Formula; Symmetry; Case; Method; Remark; Result; experiment
monoclinic Ag1 Au1 Cu1 Na1 S2; P2_1/c, No. 14; -; DFT-r2SCAN; -; "density 6.40 g/cm³; energy above competing phases 25 meV/atom; cohesive energy 3.35 eV/atom"; -
Co3NiCu6; R-3m; -; DFT-r2SCAN; -; formation energy 0.01 eV/atom; -
triclinic Li6 O7 Sb2; P1, No. 1; -; DFT-r2SCAN; -; net magnetic moment 0.00 μB/atom; -
orthorhombic Ag2 B1 Ga1 O4; Pmn2_1, No. 31; -; DFT-r2SCAN; -; volume 11.2 Å³/atom; -
tetragonal As2 Cr2 Cu1; P4/nmm, No. 129; -; r²SCAN+rVV10; -; formation energy -0.15 eV/atom; -
zincblende MnN; -; -; DFT-PBEsol; -; bulk modulus 296 GPa; MnN (I4/mmm): bulk modulus 173 GPa (powder, X-ray diffraction in a diamond anvil cell)
tetragonal Ge1 Se4 Zn2; I-4, No. 82; -; DFT-HSE06; -; volume 24.2 Å³/atom; -
trigonal Ge4 Sb2 Sn3 Te10 Zn11; P3m1, No. 156; -; r²SCAN+rVV10; -; net magnetic moment 0.00 μB/atom; -
La2MgGeO6; Cc; species: CO2 H2O; DFT-r2SCAN; -; "energy given off on taking up CO2 1.23 eV per molecule; mass that the first step takes up as CO2 9.3 %; energy given off on taking up H2O 0.80 eV per molecule; mass that the first step takes up as H2O 8.2 %"; -
rhombohedral Cu7 In6 O14 Ti1; R-3, No. 148; -; DFT-r2SCAN; the magnetic order is undecided; net magnetic moment 0.03 μB/atom; -
orthorhombic Ga1 P1 Si1; Imm2, No. 44; ISPIN = 1; DFT-r2SCAN; -; volume 20.2 Å³/atom; -
orthorhombic Al2 O4 V1; Pmmn, No. 59; -; LDA+U, by the generalised Bloch theorem; -; "gain of a spin spiral over the lowest collinear order, by the generalised Bloch theorem 3.8 meV per magnetic atom; period of the spin spiral, by the generalised Bloch theorem 16 Å"; -